Calculated properties

With LDA, we obtain for NaO in P-62m a cell volume per atom of 11.4 Å³/atom. Experimentally, it has a volume of 12.48 Å³/atom (diffraction). With PBEsol, we obtain for ordered Sn0.125Si0.375Ge0.5 in Amm2 a longest Ge–neighbour distance in the first coordination sphere of 2.579 Å. With mBJ, we obtain for InYTe3 in Cc a calculated energy band gap of 1.04 eV. With PBE, we obtain for Pb2HfTiO6 in P4mm (remark: without LO-TO splitting) a highest Γ-point phonon frequency of 745 1/cm.